Computed values

Q: What does PET-MAD-S 1.6 (machine-learned potential) give for 9R-BaRuO3 [R-3m] (+0.8% uniaxial strain along [0001])?
A: The ΔE vs. the undeformed cell is 0.490 meV/atom and the uniaxial tensile stress (negative in compression) is 1.400 GPa.

Q: What does PET-OMAD-S (machine-learned potential) give for Zr6Ni2ON [C2/m]?
A: The isotropic shear modulus μ (Hill approximation) is 72.24 GPa, the VRH Young's modulus is 186.6 GPa, the ω_max(Γ) of the simulation cell is 509.1 1/cm, the mixing enthalpy with respect to Cmcm Zr3NiO and Cmcm Zr3NiN is -3.552 meV/atom, the ν (Hill average) is 0.292 and the longitudinal wave speed cL in a polycrystal is 5.773 km s⁻¹.

Q: What does PET-OMAD-S+D3(BJ) (machine-learned potential) give for Mg2H2O3 [P-3m1] (uniaxial strain ∥ [11-20]: -3%, transverse dimensions constant)?
A: The ΔE vs. the undeformed cell is 5.281 meV/atom and the uniaxial tensile stress (negative in compression) is -7.113 GPa.

Task: estimate the optB88-vdW result for ordered CuIn0.5Al0.5Te2 [I-4].
Answer: harmonic average of the effective mass of holes over crystal directions 0.140 m₀

Q: What does GGA-PBEsol give for HfSe2 [P21/c] (remark: doubtful)?
A: The low-frequency dielectric constant is 26.4.
When HfSe2 (P-3m1) is measured, the static permittivity is 38.2 (in the basal plane, infrared reflectivity).

Task: estimate the rev-vdW-DF2 result for In4AuSb2As3 [Imm2].
Answer: electronic DOS in a window of about ±0.4 eV centered on the Fermi energy 0.423 states/eV per atom and mixing enthalpy with respect to Imm2 In4AuSb5 and Imm2 In4AuAs5 2.249 meV/atom

Q: What does HSE06 hybrid DFT give for AgRbSe [P4/nmm]?
A: The computed minimum vertical band gap is 1.407 eV.

Task: estimate the GGA-PBEsol result for IrCuGeS4 [Imma].
Answer: heat of formation -0.51 eV/atom

Task: estimate the PET-OMat-S (machine-learned potential) result for Cs2Te [Fm-3m].
Answer: average volume per atom 61.0 Å^3/atom

Task: estimate the HSE06 hybrid DFT result for Fe4ZrMg [F-43m].
Answer: softest optical mode frequency at q = 0 (negative if unstable) 122.3 1/cm

Q: What does PET-OMat-S (machine-learned potential) give for VZn5 [P2/m] (on the lattice of ZrZn5)?
A: The softest optical mode frequency at q = 0 (negative if unstable) is 85.58 1/cm.

Q: What does GGA-PBEsol give for YV2Sn2 [I4/mmm] (remark: without LO-TO splitting)?
A: The highest optical phonon frequency at Γ is 271 1/cm.

Q: What does PET-OMAD-S (machine-learned potential) give for Zr2HfGeC4 [P3m1]?
A: The elastic constant C44 is 32.32 GPa, the ν (Hill average) is 0.371, the longitudinal wave speed cL in a polycrystal is 5.542 km s⁻¹, the transverse elastic wave velocity in the polycrystal is 2.509 km s⁻¹ and the Debye characteristic temperature from elastic data is 341.2 K.

Q: What does r2SCAN+D3(BJ)-ATM give for MgCdAsO4F [C2/c]?
A: The orientationally averaged electronic relative permittivity εr,∞ is 3.167 and the mean long-wavelength refractive index is 1.780.

Q: What does AM05 give for pyrite-type GeN2 [Pa-3] (at 10 GPa)?
A: The computed minimum vertical band gap is 3.429 eV.

Task: estimate the r2SCAN meta-GGA result for InBSb2 [P-4m2] (-1% [100] uniaxial strain).
Answer: softest optical mode frequency at q = 0 (negative if unstable) 25.93 1/cm

Task: estimate the HSE06 hybrid DFT result for C11b MoGe2 (under +3% shear between [001] and [100]).
Answer: electronic DOS in a window of about ±0.2 eV centered on the Fermi energy 0.078 states/eV per atom, ΔE vs. the undeformed cell 7.461 meV/atom and shear component of the stress tensor 5.359 GPa

Task: estimate the PBEsol+SOC result for Co2MoMn [P4/mmm].
Answer: total magnetic moment per atom 0.27 Bohr magnetons per atom

Q: What does mBEEF give for NaSrIrH6 [F-43m]?
A: The average electron effective mass is 0.56 m₀.

Q: What does r2SCAN meta-GGA give for WZr3Si3Ge [Pm]?
A: The heat of formation is -0.61 eV/atom.

Task: estimate the HSE06 hybrid DFT result for Cs2MgI2Cl2 [I4/mmm] (-1.5% uniaxial strain along [100]).
Answer: computed minimum vertical band gap 4.483 eV, ΔE vs. the undeformed cell 0.475 meV/atom and uniaxial tensile stress (negative in compression) -0.271 GPa

Q: What does HSE06+D3(BJ) give for Zr2PtS4Se2 [C2/m] (remark: doubtful)?
A: The average electron effective mass is 0.40 m₀.

Task: estimate the MACE-MPA-0 (machine-learned potential) result for RhVSb [F-43m] (at 5 GPa) (remark: without LO-TO splitting).
Answer: highest optical phonon frequency at Γ 198 1/cm

Task: estimate the PET-OMAD-S (machine-learned potential) result for BeO [Fm-3m].
Answer: average volume per atom 5.9 Å^3/atom
In experiments on BeO (P63mc), the volume is 6.90 Å³/atom (diffraction).